Formula & Symmetry & System & Theory & Remark & Magnetization M [Bohr magnetons per atom] & experiment \\
\hline
Ni & - & - & DFT-PBEsol & - & 0.66 & saturation moment per atom = 0.6 μB (fcc) \\
BaSb2Fe2O7 & R32 & - & DFT (r2SCAN) & - & 0.00 & - \\
CoMo & P-6m2 & - & DFT-PBE & - & 0.23 & - \\
Hf2VS6 & P-3m1 & - & DFT-PBE & - & 0.11 & - \\
VWO5 & Amm2 & fixed IrWO5 cell & DFT (r2SCAN) & - & 0.13 & - \\
Sr3Ru2O7 & I4/mmm & - & DFT-PBE & - & 0.33 & - \\
VHI & P63/mmc & at 2 GPa & AM05 & - & 1.00 & - \\
Heusler Ni2MnSb & Fm-3m & - & WC & - & 0.96 & saturation moment per atom = 0.88 μB (L2_1) \\
FeCo3 & Pm-3m & - & WC & - & 1.84 & - \\
VPtS2Se2 & - & 2D sheet & PW91 & - & 0.17 & - \\
NiIrCo & P3m1 & applied [0001]–[11-20] shear of +4.5% & DFT-PBEsol & doubtful & 0.00 & - \\
Cr3Fe3C & Fd-3m & - & DFT-PBE & - & 0.19 & - \\
WVS2Te2 & - & 2D sheet, in-plane εxx = εyy = -1.5% & DFT-PBEsol & - & 0.07 & - \\
MnIrPt4Al2 & R-3m & - & DFT-PBE & - & 0.52 & - \\
Ca3VCAs2 & P-6m2 & - & DFT (r2SCAN) & - & 0.33 & - \\
Fe4Pt & R-3m & - & DFT (r2SCAN) & - & 2.42 & - \\
GaNiO3 & R-3 & - & DFT-PBE & not the ground state; doubtful: the run may have ended in a false, metastable or unconverged electronic or spin state & 0.00 & - \\
MnFePdNi & P4mm & applied [100]–[001] shear of +2.25% & DFT-PBEsol & - & 1.85 & - \\
CsCl-type MnPd & - & - & TPSS & not the ground state & 2.25 & - \\
CoCu & Pm-3m & - & DFT (LDA) & - & 0.70 & - \\
CoBr2 & - & sheet, -1.5% biaxial strain in its plane & DFT-PBEsol & - & 0.98 & - \\
Cu2CoSnSe4 & Fmm2 & applied [100]–[010] shear of +0.75% & DFT (LDA) & - & 0.00 & - \\
Sr3Ti2MnO9 & P63/mmc & - & PBE+U & - & 0.20 & - \\
Rb2MnVF8 & P2/c & - & PBE+U & - & 0.50 & - \\
BaFe2PbO6 & P4/mmm & (001) biaxial strain, ε = -1.6% & DFT (r2SCAN) & - & 0.78 & - \\
MnRuCo2Pb2 & P-3m1 & - & revPBE & - & 0.94 & - \\
MnNbO4 & P2/c & - & DFT (r2SCAN) & not the ground state & 0.67 & - \\
Na3Fe3NiO8 & R-3m & (0001) biaxial strain, ε = +0.8% & DFT-PBEsol & doubtful & 0.20 & - \\
Ge2V2Te5 & P3m1 & - & r2SCAN+rVV10 & - & 0.50 & - \\
CdMnS2 & R3m & - & revPBE & not the ground state & 1.25 & - \\
EuCd2As2 & P-3m1 & fixed BaCd2As2 cell & DFT-PBEsol & - & 1.39 & unstrained EuCd2As2 (trigonal layered, P-3m1): saturation moment per atom = 1.4 μB (4 K, magnetometry) \\
TiTaO4 & Cmc21 & - & DFT-PBEsol & - & 0.17 & - \\